Calculated properties

| Compound | Symmetry | System | experimental value | Functional | Volume [Å³ per atom] |
|---|---|---|---|---|---|
| NiZr2 | I4/mcm | external pressure of 3 GPa | NiZr2 (I4/mcm) at ambient pressure: volume 18.47 Å³/atom (diffraction) | PET-OMAD-S (machine-learned potential) | 17.2 |
| Ba-I | - | - | volume 62.50 Å³/atom (5 K, diffraction) | optB88-vdW | 61.8 |
| Na2Te | Fm-3m | -3% uniaxial strain along [001] | unstrained Na2Te (Fm-3m): volume 32.60 Å³/atom (diffraction) | GGA-PBE | 32.3 |
| wurtzite ZnO | P63mc | -2.4% biaxial strain in the (0001) plane | unstrained ZnO (P63mc): volume 11.90 Å³/atom (298 K, diffraction) | GGA-PBEsol | 11.5 |
| Al2BN3 | I-4m2 | - | - | r²SCAN | 8.8 |
| WHfN2 | P-6m2 | - | - | LDA | 10.6 |
| w-BN | P63mc | - | BN (F-43m): volume 5.91 Å³/atom (diffraction) | MACE-MPA-0 (machine-learned potential) | 5.9 |
| graphite (C) | P63/mmc | +2.4% biaxial strain in the (0001) plane | unstrained C (P63/mmc): volume 8.82 Å³/atom (diffraction) | rev-vdW-DF2 | 9.1 |
| B1 CsI | - | - | CsI (Pm-3m): volume 47.62 Å³/atom (diffraction) | PET-OMAD-S (machine-learned potential) | 55.6 |
| AlNiIrTa | P4mm | - | - | GGA-PBEsol | 13.7 |
| fluorite-type LuH2 | - | external pressure of 4 GPa | LuH2 (Fm-3m) at ambient pressure: volume 10.62 Å³/atom (diffraction) | MACE-MPA-0 (machine-learned potential) | 10.1 |
| alpha-quartz SiO2 | P3121 | +2.4% biaxial strain in the (0001) plane | unstrained SiO2 (P3221): volume 12.56 Å³/atom (diffraction) | BKS (force field) | 13.2 |
| AuSc | Pm-3m | - | volume 19.14 Å³/atom (diffraction) | PET-MAD-S 1.6 (machine-learned potential) | 19.5 |
| GaSb | - | - | - | r²SCAN+SOC | 28.9 |
| 3R-AlCuO2 | - | biaxially strained by -3% in the (0001) plane | unstrained AlCuO2 (R-3m): volume 10.04 Å³/atom (diffraction) | rigid-ion Morse (force field) | 9.3 |
| Hf4CN3 | Pm-3m | - | - | PET-OMat-S (machine-learned potential) | 11.9 |
| GaSc2N3 | I4/mmm | - | - | PET-OMAD-S (machine-learned potential) | 10.7 |
| cubic BaCl2 | - | - | volume 32.95 Å³/atom (diffraction) | optB88-vdW | 32.7 |
| AuScGe | P6_3mc | biaxially strained by -1% in the (0001) plane | unstrained AuScGe (P63mc): volume 18.34 Å³/atom (diffraction) | GGA-PBE | 18.8 |
| Pt | - | +1.5% axial strain in the [110] direction | unstrained Pt (Fm-3m): volume 15.09 Å³/atom (diffraction) | LDA | 14.7 |
| InSc2N3 | P-3m1 | - | - | LDA | 11.4 |
| wurtzite ZnTe | P63mc | - | volume 27.59 Å³/atom (diffraction) | optB88-vdW | 30.2 |
| B2NP | Cm | +1.5% axial strain in the [010] direction | - | LDA | 9.6 |
| PbFBr | P4/nmm | - | volume 22.10 Å³/atom (diffraction) | PET-OMAD-S (machine-learned potential) | 21.7 |
| AlGaN2 | P3m1 | - | - | GGA-PBEsol | 10.9 |
| AgMo | Pmma | - | - | GGA-PBE | 16.5 |
| Ga2Al2La | P-3m1 | - | - | GGA-PBEsol | 22.3 |
| KF | Fm-3m | - | volume 19.11 Å³/atom (diffraction) | GGA-PBEsol | 18.7 |
| NbIr3 | Pm-3m | - | volume 14.75 Å³/atom (diffraction) | GGA-PBEsol | 14.6 |
| CV2 | P-3m1 | - | CV2 (Pbcn): volume 10.99 Å³/atom (diffraction) | GGA-PBEsol | 10.6 |
| SbAlN2 | R-3m | - | - | GGA-PBEsol | 11.6 |
| CuAu-I ordered InGaAs2 | P-4m2 | - | - | PBE+D3(BJ) | 25.9 |